Calculated properties

Within DFT (LDA), a neutral S-on-Te antisite in SnMgSTe (R3m) (28-atom cell, from the pure elements) (remark: doubtful: it includes the strain energy of another functional's geometry) is found to have an E_f of -0.55 eV.
Within DFT-PBE, GeHf₂O₈Sn (Immm) is found to have a hole effective mass (harmonic mean over directions) of 1.707 mₑ.
A thin (001)-oriented layer of Al₂Ti (around 12 angstroms thick, outermost aluminum swapped out for germanium) was studied in DFT-PBE, where its work function equals 3.80 eV.
Within DFT-PBE, a neutral scandium-site vacancy (V_Sc) (site 1 of 2) in In₃N₆Sc₂Y (P3m1) (36 atoms/cell) (remark: doubtful: the moment doesn't fit the electron count, so bands are partly filled on this k-mesh) is found to have a total magnetization of the cell of 2.459 μB and a maximum site-projected spin moment of 0.287 μB.
Within AM05, the (100) NiPdSi₂ surface (Pmn2₁) (thickness t = 8.5 Å) is found to have a computed Eg of 0.00 eV.
Within TPSS, SiGeO4 (P21/c) (remark: doubtful: it includes the strain energy of another functional's geometry) is found to have a heat of formation of -2.20 eV per atom.
Na3SbSe2S2 (Fmm2) was studied in DFT (r2SCAN), where its highest Γ-point phonon frequency of the simulation cell equals 381.0 cm-1.
Within DFT-PBEsol, HfZrO4 (I41/a) is found to have a cell volume per atom of 10.9 Å³/atom.
Within DFT-PBEsol, the neutral lithium interstitial (Liᵢ) in AlN (aluminium nitride) (F4̄3m) (Al-rich limit, 32-atom supercell) is found to have an E_f of 2.15 eV.
Ga₄SSeTe₂ (P3m1) was studied in PBE+D3(BJ), where its density equals 5.066 g/cc, its average nearest-neighbor distance ⟨dNN⟩ equals 2.494 Å, its mean interatomic distance between selenium and its 3 nearest neighbouring atoms equals 2.512 Å and its mean interatomic distance between sulfur and its 3 nearest neighbouring atoms equals 2.436 Å.
Within SevenNet-l3i5 (machine-learned potential), Co₂Ge₃Ni₂SiV₄ (Fmm2) is found to have a Hill shear modulus of 35.37 GPa, an aggregate Young's modulus Y (VRH) of 100.5 GPa, a highest Γ-point phonon frequency of the simulation cell of 366.5 cm-1, a mixing energy relative to V₂CoNiSi₂ and V₂CoNiGe₂ in the P4̄m2 structure of 4.091 meV/atom, a νH of 0.421 and a polycrystalline longitudinal elastic wave velocity vl of 6.187 km/s.
An atomically thin sheet of VMoO₅ (vanadyl molybdate) (P4/n) (1-layer slab) was studied in vdW-DF-cx, where its density of states within about 0.2 eV of the Fermi energy equals 0.118 states/eV per atom, its spin polarization near EF equals 31.63 % and its maximum site-projected spin moment equals 0.822 μB.
MnNb₂P₂Ti (Pmn2₁) was studied in DFT-PBEsol, where its density of states within about 0.4 eV of the Fermi energy equals 0.617 states/eV per atom, its spin polarization near EF equals -0.71 % and its maximum site-projected spin moment equals 1.737 μB.
The neutral copper interstitial (Cuᵢ) in 2H-tungsten telluride (P6₃/mmc) (24 atoms/cell) was studied in rev-vdW-DF2, where its displacement d_max of the most displaced host atom equals 0.337 Å.
Within DFT-PBEsol, a neutral silicon-site vacancy (V_Si) in C54-titanium disilicide (Si-rich limit, 36-atom supercell) is found to have an E_f of 2.85 eV.
In the lab, Sr2NiWO6 (I4/m) shows a volume of 12.22 Å³/atom (diffraction). cubic strontium nickel tungstate was studied in DFT (r2SCAN), where its cell volume per atom equals 12.3 Å³/atom.
A neutral sulfur-site vacancy (V_S) (site 1 of 7) in NbS₇SeW₃ (Pm) (vs. pure elements, 24 atoms/cell) was studied in PET-OMAD-S (machine-learned potential) (remark: doubtful: it includes the strain energy of another functional's geometry), where its E_f equals 3.41 eV.
CdHgZnTe3 (Imm2) was studied in PET-MAD-S 1.6 (machine-learned potential) (remark: without LO-TO splitting), where its maximum zone-center phonon frequency (no LO-TO splitting) equals 174 cm-1.
Within rev-vdW-DF2, N substituting for C (site 1 of 2) in graphite (C) (P63/mmc) (2.08% N) is found to have an a-axis lattice constant of 2.463 Å, a lattice constant c of 6.570 Å, a mean distance between the dopant and its 3 nearest neighbours of 1.409 Å and a change in average atomic volume of -1.275 %.
A (001) slab of PdSb₂ (palladium diantimonide) (C2/c) (thickness t = 15.0 Å) was studied in LAK, where its work function equals 4.49 eV.
Cu substituting for Hg in Cd2HgS3 (P3m1) (1 in 4) was studied in DFT-PBE, where its a-axis lattice constant equals 4.155 Å, its lattice constant c equals 10.18 Å, its mean distance between the dopant and its 4 nearest neighbours equals 2.336 Å and its change in average atomic volume equals -3.436 %.
Within revPBE, sulfur substituting for nitrogen (S_N) (site 3 of 6) in ordered Sc₀.₅Al₀.₅N (P3m1) (substitution level 1/18) is found to have a total magnetization of the cell of 1 μB and a maximum site-projected spin moment of 0.144 μB.
the (001) rutile-type magnesium dihydride surface (thickness t = 12.0 Å) was studied in HSE06@PBE, where its conduction band minimum below the vacuum level equals 1.72 eV.
Experiment gives MgSe (F-43m) a band gap of 4.05 eV (zinc blende, 300 K). Within HSE06@PBE, B3 magnesium selenide is found to have a computed Eg of 3.56 eV.